First-principles data

Crystal, Symmetry, System, Functional, Remark, Result, lab value
monoclinic GeSiN2O, Cm, "neutral Si-on-Ge antisite defect, 30-atom cell", PBE0@PBE, -, computed widest gap near the Fermi level 5.866 eV; computed gap between filled and empty levels 5.866 eV, -
orthorhombic MgCuAl2(001) surface, Cmcm, 14.1 Å film, DFT-r2SCAN, -, work function 4.37 eV, -
rhombohedral Li5NCl2(11-20) surface, R-3m, 5.4 Å film, r²SCAN+D3(BJ), -, electron affinity 1.22 eV, -
rhombohedral ordered Si0.5Sn0.5, R-3m, "Ga replacing Si, 1 in 14", DFT-PBE, -, computed widest gap near the Fermi level 0.287 eV; computed gap between filled and empty levels 0.000 eV, -
monoclinic SnGeSi4O12, C2, -, DFT-PBEsol, doubtful: the cell and its end members may not have kept one structure, energy of mixing from GeSi2O6 and SnSi2O6 in the C2 structure 1.979 meV/atom, -
orthorhombic CdB4Sn, Pmmm, -, r²SCAN+D3(BJ), -, density of states within about 0.4 eV of the Fermi level 0.242 states/eV per atom, -
TiS2, P63/mmc, "sheet, 2 layers", rVV10, -, electron affinity 6.19 eV, -
orthorhombic ordered Hf1.5Zr0.5CN, Pmm2, "neutral Hf monovacancy (site 3 of 3), 32-atom cell", vdW-DF-cx, -, density of states within about 0.4 eV of the Fermi level 0.161 states/eV per atom, -
trigonal HfO2 (hafnium oxide), P-3m1, "free-standing 2D crystal, 1 layer", PBE+D3(BJ), -, cleavage energy 0.33 J/m2, -
romarchite (tin monoxide), -, -, PBE+D3(BJ), -, energy of formation -1.31 eV/atom, "formation enthalpy -285.8 kJ/mol (298 K, Barin thermochemical tables)"
Hf2GeSiO8, I-4, "Ta substituting for Hf (site 1 of 2), 1 in 4", LAK, -, net spin moment of the cell 1 μB; largest spin moment on one atom 0.753 μB, -
monoclinic InSn2(001) surface, P2_1, 9.0 Å film, DFT-PBE, -, density of states within about 0.2 eV of the Fermi level 0.452 states/eV per atom, -
cubic ordered In0.75Ga0.25N, P-43m, -, PW91, doubtful: it includes the strain energy of another functional's geometry, energy of mixing from GaN and InN in the F-43m structure 31.12 meV/atom, -
Ag2In5, C2/m, "neutral C interstitial, 28-atom cell", PW91, -, density of states within about 0.4 eV of the Fermi level 0.393 states/eV per atom, -
BiSb3Se6, -, free-standing 2D crystal, DFT-PBE, -, electron affinity 4.87 eV, -
NaSnN, P63mc, "(11-20) surface, 8.3 Å film", DFT-PBEsol, -, electron affinity 2.85 eV, -